DFT results

With HSE06@PBE, we obtain for ZnCdSe2 (P-4m2) a computed band gap of 1.71 eV. Measurements on ZnCdSe2 (alloy, F-43m) find a band gap of 2.1 eV (experimental value quoted from Adachi's 2009 compilation).
With DFT (PBE), we obtain for fluorite-type SrCl2 (Fm-3m) (-4.5% uniaxial strain along [111], other dimensions held) a computed band gap of 5.32 eV. Experimentally, unstrained SrCl2 (Fm-3m) has a band gap of 7.5 eV.
With r2SCAN meta-GGA, we obtain for stishovite (O₂Si) (P4₂/mnm, #136) (4 GPa) a computed band gap of 6.71 eV. Experiment gives O2Si (P42/mnm) at ambient pressure an optical gap of 8.75 eV (single crystal, 290 K, optical absorption threshold).
With WC, we obtain for cubic BaF2 (Fm-3m) (-3% biaxial strain in the (111) plane, other dimensions held) a computed band gap of 7.10 eV. When unstrained BaF2 (Fm-3m) is measured, the band gap is 10.6 eV (probably a direct gap, at 298 K, by two-photon absorption).
With GW (G0W0 from PBE), we obtain for rock-salt OSr (3 GPa) a computed band gap of 4.89 eV. In the lab, OSr (rocksalt, Fm-3m) at ambient pressure shows a band gap of 6.1 eV (powder, O K-edge XES and XAS).
Calculations on zinc-blende CSi (6 GPa) with HSE06@PBE yield a computed band gap of 2.26 eV. In experiments on CSi (β (cubic, diamond-type), F-43m) at ambient pressure, the band gap is 2.2 eV.
With HSE06@PBE, we obtain for GaAl2P3 (I-4m2) a computed band gap of 2.27 eV.
With GW (G0W0 from PBE), we obtain for cubic BaCl₂ (6 GPa) a computed band gap of 8.01 eV.
With HSE06@PBE, we obtain for B3 OZn (biaxial ε∥ = +2%, (111) plane) a computed band gap of 2.35 eV. In the lab, unstrained OZn (zinc blende, F-43m) shows a band gap of 3.27 eV.
With PBE+SOC, we obtain for tetragonal N₄NbTi₃ (P4/mmm, #123) a computed band gap of 0.00 eV.
Calculations on tetragonal ordered Hf₀.₅Ti₀.₅C (P4/nmm, #129) with WC yield a computed band gap of 0.00 eV.
Calculations on BaAg2S2 (P-3m1) with vdW-DF-C09 yield a computed band gap of 0.98 eV.
Calculations on rhombohedral GeMgN₂ (R3̄m, #166) ((0001)-plane biaxial strain: +3%, cell clamped out of plane) with GLLB-SC yield a computed band gap of 3.51 eV. Experiment gives GeMgN2 (Pna21) a band gap of 4.28 eV (film, optical transmittance).
With PBEsol+D3(BJ), we obtain for ZB InP (biaxial ε∥ = -0.75%, (111) plane) a computed band gap of 0.75 eV. As measured, unstrained InP (zinc blende, F-43m) has a band gap of 1.34 eV (300 K).
With r2SCAN meta-GGA, we obtain for cubic Ag₂O a computed band gap of 0.23 eV. Experiment gives Ag2O (Pn-3m) a band gap of 1.2 eV (300 K).
With DFT-LDA, we obtain for Si-I (6 GPa) a computed band gap of 0.39 eV. Experiment gives Si (diamond structure, Fd-3m) at ambient pressure a band gap of 1.1 eV (0 K).
Calculations on trigonal Ga₃Pt₂ (P3̄m1, #164) (biaxial ε∥ = +0.75%, (0001) plane) with DFT (PBEsol) yield a computed band gap of 0.00 eV.
Calculations on zinc-blende CdS (8 GPa) with HSE06 hybrid DFT yield a computed band gap of 2.12 eV. In the lab, CdS (sphalerite, F-43m) at ambient pressure shows a band gap of 2.42 eV (298 K).
Calculations on trigonal CaMg₂Sb₂ (P3̄m1, #164) with GW (G0W0 from PBE) yield a computed band gap of 1.46 eV.
With HSE06@PBE, we obtain for rock-salt IK (4 GPa) a computed band gap of 5.35 eV. In the lab, IK (Fm-3m) at ambient pressure shows a band gap of 6.34 eV.
With GLLB-SC, we obtain for Rb2HgO2 (I4/mmm) (on the lattice of Cs2HgO2) a computed band gap of 4.70 eV.
With PBE0@PBE, we obtain for rock-salt RbI (Fm-3m) a computed band gap of 5.61 eV. Experimentally, it has a band gap of 6.1 eV (rocksalt).
With DFT (PBEsol), we obtain for Al2BP3 (I-4m2) a computed band gap of 0.72 eV.
With r2SCAN meta-GGA, we obtain for cubic BeHg₃Te₄ (P4̄3m, #215) a computed band gap of 0.65 eV.